rigid-ion Morse (force field) run on t-ZrO2, +1.5% shear, axes [001] and [100] (remark: doubtful: this method may have relaxed the cell to another structure than the given one; without LO-TO splitting) finished: highest Γ-point phonon frequency = 913 cm⁻¹; vs experiment: unstrained ZrO2 (tetragonal, P42/nmc): highest zone-centre phonon = 648 cm⁻¹ (powder, Raman spectroscopy)
r2SCAN+rVV10 run on B3N2Sb (space group P-6m2) finished: ΔEf = 1.46 eV atom⁻¹